| Crystal | Symmetry | System | Method | Remark | Result | experiment |
|---|---|---|---|---|---|---|
| intermetallic Nb₂Cr₃Ru | R3̄m, No. 166 | - | MS0 | - | theoretical bandgap 0.00 eV | - |
| intermetallic Fe₂Pt₂PdNi | P4mm, No. 99 | - | DFT (LDA) | - | formation energy per atom -0.08 eV/atom | - |
| intermetallic ScPtCo₂ | P4/mmm, No. 123 | +−+− spin arrangement | DFT-r2SCAN | doubtful: it relaxed to a cell whose proportions differ from the given one's by over 8% | density of states within about 0.4 eV of the Fermi energy 0.563 states/eV per atom; maximum atom-resolved spin moment 1.653 μ_B; E − E(parallel-spin start) -2.389 meV per Co atom | - |
| Ge₂NbSi₄Ta₂ | Fmm2, No. 42 | - | PET-OMAD-S (machine-learned potential) | - | formation energy per atom -0.42 eV/atom | - |
| Hf₂Ti₂BiSb (hafnium titanium bismuth antimonide) | I4mm, No. 107 | - | DFT (LDA) | - | formation energy per atom -0.40 eV/atom | - |
| RbYIn₂Br₆ (rubidium yttrium indium bromide) | R3, No. 146 | - | SevenNet-l3i5 (machine-learned potential) | - | lowest Γ-point phonon frequency excluding acoustic modes (imaginary reported as negative) 28.12 cm-1 | - |
| Lu₆N₂O₃ | C2/m, No. 12 | +1.5% biaxial strain parallel to (100), zero out-of-plane strain | DFT-r2SCAN | - | mean nearest-neighbour distance 2.320 Å; shortest center-to-vertex distance in the Lu coordination polyhedron 2.303 Å; maximum distance from Lu to its first-shell neighbors 2.416 Å | - |
| ordered W₀.₇₅Mo₀.₂₅O₃ | Pmm2, No. 25 | - | DFT-r2SCAN | - | cell volume per atom 14.0 Å³ per atom | - |
| Pd | - | (111) biaxial strain, ε = +1.5% | DFT-PBEsol | - | cell volume per atom 14.8 Å³ per atom | unstrained Pd (Fm-3m): volume = 14.71 Å³/atom (diffraction) |
| SrCoS2 | P4/nmm | - | PET-OMat-S (machine-learned potential) | without LO-TO splitting | top zone-centre optical mode 329 cm-1 | - |
| intermetallic NbNi₂Al₅ | I4/mmm, No. 139 | - | DFT-PBEsol | - | cell volume per atom 13.7 Å³ per atom | - |
| ordered Cs₀.₅Rb₁.₅Cd₂OS₂ | P1, No. 1 | - | DFT-r2SCAN | - | cell volume per atom 26.1 Å³ per atom | - |
| montroydite (HgO) | Pnma | - | r²SCAN+D3(BJ) | - | theoretical Eg (direct) 1.787 eV | - |
| Sc₆WO₁₂ (scandium tungsten oxide) | R3̄, No. 148 | - | DFT-r2SCAN | doubtful | electron effective mass 4.66 m_0 | - |
| In2Al5Sb6As | R3m | - | DFT-HSE06 | - | cell volume per atom 30.0 Å³ per atom | - |
| VCuSn2 | P4/mmm | - | DFT-r2SCAN | not the ground state; doubtful | cell volume per atom 17.7 Å³ per atom | - |
| H₈SiSr₂ | C2/m, No. 12 | - | optB88-vdW | doubtful | hole effective mass (harmonic mean over directions) 2.124 m_0 | - |
| intermetallic Ru₄Cu₃Al₃ | Cm, No. 8 | - | PET-OMat-S (machine-learned potential) | - | formation energy per atom -0.15 eV/atom | - |
| KGaTe₂ (potassium gallium telluride) | Cccm, No. 66 | - | DFT-PBEsol | without LO-TO splitting | top zone-centre optical mode 233 cm-1 | - |
| SrPd₂Si₂ (strontium palladium silicide) | P4/nmm, No. 129 | - | DFT-PBEsol | - | formation energy per atom -0.78 eV/atom | - |
| Ir₃Ge₄ (iridium germanide) | R3̄m, No. 166 | - | r²SCAN-L | - | theoretical bandgap 0.00 eV | - |
| GaAl₂Sb₃ (gallium aluminum antimonide) | P3m1, No. 156 | - | DFT-r2SCAN | - | stiffness matrix element C33 120.4 GPa; stiffness matrix element C44 26.35 GPa; ν_VRH 0.252; Vickers hardness (empirical model) 4.922 GPa; polycrystalline longitudinal sound velocity 4.617 km s⁻¹; polycrystalline transverse sound velocity 2.657 km s⁻¹ | - |
| Ti₂Rh₄Ni₂B (titanium rhodium nickel boride) | I4/mmm, No. 139 | +2% uniaxial deformation along [110] | MACE-MPA-0 (machine-learned potential) | - | elastic strain energy 4.003 meV per atom; longitudinal stress in uniaxial tension (+) or compression (−) 4.937 GPa | - |
| Rb₂FeF₅ (rubidium iron fluoride) | P4/mmm, No. 123 | - | HSE06+BSE | - | Eb^exc of the direct-exciton ground state 2.286 eV; spectral position of the lowest-energy bright exciton 3.362 eV | - |
| intermetallic CaPd₆Bi | Amm2, No. 38 | - | vdW-DF3-opt2 | - | density of states within about 0.4 eV of the Fermi energy 0.528 states/eV per atom | - |
| C12H8AgN5Se3 | C2 | - | HSE06+D3(BJ) | doubtful | electron effective mass 0.79 m_0 | - |
| Tl2VCl5Br | I4mm | - | DFT-HSE06 | - | theoretical bandgap 0.00 eV | - |
| C₄H₇BrINTe₂ | Cc, No. 9 | - | DFT-HSE06 | - | mean radius of the first coordination shell around the tellurium site 2.113 Å | - |
| intermetallic ScMn₂Al₅ | I4/mmm, No. 139 | - | PBEsol+DMFT | - | largest screened d-shell local moment in the paramagnetic phase 2.262 μ_B; maximum short-time (τ = 0) d-shell moment 2.766 μ_B | - |
| C₅NbSi₃Ti | P3m1, No. 156 | - | DFT-r2SCAN | - | density 4.053 g/cc; mean nearest-neighbour distance 1.930 Å; lattice parameter a 3.183 Å; lattice parameter c 13.31 Å; mean distance d_avg of the 4 nearest atoms from the Nb site 2.057 Å | - |
| intermetallic MgAu₂Ga | P6₃/mmc, No. 194 | (112̄0) biaxial strain, ε = +1% | DFT-r2SCAN | - | density of states within about 0.2 eV of the Fermi energy 0.206 states/eV per atom; elastic strain energy 1.493 meV per atom; mean in-plane normal stress in the tension-positive convention 1.411 GPa | - |
| Bi2O2ClBr | - | sheet, +1% biaxial strain in its plane | DFT-r2SCAN | - | EA 4.81 eV | - |